Simulation summary

CrRuCl$_6$ [No. 13] by r²SCANh -> band gap by r2SCANh 1.62 eV, excess of the least direct gap over the band gap by r2SCANh 0.03 eV
Zn$_3$Al$_2$CrO$_8$ [No. 12] by r²SCANh -> band gap by r2SCANh 1.29 eV, excess of the least direct gap over the band gap by r2SCANh 0.11 eV
O3-potassium chromite by r²SCANh -> band gap by r2SCANh 4.25 eV, excess of the least direct gap over the band gap by r2SCANh 0.15 eV
FeNbBr$_6$ [No. 5] by r²SCANh -> band gap by r2SCANh 1.34 eV, excess of the least direct gap over the band gap by r2SCANh 0.08 eV
MnFeO$_2$ [No. 12] by r²SCANh -> band gap by r2SCANh 1.58 eV, excess of the least direct gap over the band gap by r2SCANh 0.04 eV
La$_2$MgCoO$_6$ [No. 148] by r²SCANh -> band gap by r2SCANh 2.32 eV, excess of the least direct gap over the band gap by r2SCANh 0.05 eV
MnHfO$_3$ [No. 161] by r²SCANh -> band gap by r2SCANh 4.23 eV, excess of the least direct gap over the band gap by r2SCANh 0.02 eV
Cs2MnVO4 [I-4] by r²SCANh -> band gap by r2SCANh 1.67 eV, excess of the least direct gap over the band gap by r2SCANh 0.25 eV
copper chromium disulfide [No. 160] by r²SCANh -> band gap by r2SCANh 1.44 eV, excess of the least direct gap over the band gap by r2SCANh 0.55 eV; vs experiment: CuCrS2 (R3m): band gap 0.83 eV (nanostructure, UV-vis-NIR absorption)
Bi$_2$AlCrO$_6$ [No. 7] by r²SCANh -> band gap by r2SCANh 3.41 eV, excess of the least direct gap over the band gap by r2SCANh 0.10 eV
tetragonal MnV$_2$O$_4$ [No. 88] by r²SCANh -> band gap by r2SCANh 2.08 eV, excess of the least direct gap over the band gap by r2SCANh 0.02 eV
Li$_9$Fe$_5$O$_{14}$ [No. 1] by r²SCANh -> band gap by r2SCANh 1.15 eV